Cu₃GeS₄ (space group No. 31) / r2SCAN / calculated density 4.525 g cm⁻³ / average distance from each atom to its closest neighbor 2.256 Å / lattice parameter along the a axis 7.336 Å / cell length b 6.374 Å / lattice parameter c 6.145 Å / average nearest-neighbor distance at the 4-coordinate Cu site 2.274 Å
Ag (space group Fm-3m), +1.5% biaxial strain in the (111) plane / SCC-DFTB (tight binding) / volume per atom 19 Å³ per atom [expt.: unstrained Ag (Fm-3m): volume = 17.05 Å³/atom (293 K, diffraction)]
CaPbF₆ (calcium hexafluoroplumbate) (space group No. 148) / HSE06 / calculated band gap 4.7 eV
LaCdAg3Si2 (space group Amm2) / SevenNet-l3i5 (machine-learned potential) (remark: without LO-TO splitting) / top zone-centre optical mode 391 cm⁻¹
TlAuSe (space group No. 63) / HSEsol / calculated band gap 0.9 eV
MoRu₂B₄ (space group No. 71), with the lattice vectors of MoFe₂B₄ / PBEsol / density of states within about 0.2 eV of the Fermi energy 0.507 states/eV per atom
Zr₂Co₃NiSi₄ (space group No. 21) / r2SCAN / calculated band gap 0.0 eV
PbZn₃S₂Se₂ (space group No. 25) / LDA / conduction-band effective mass 0.39 mₑ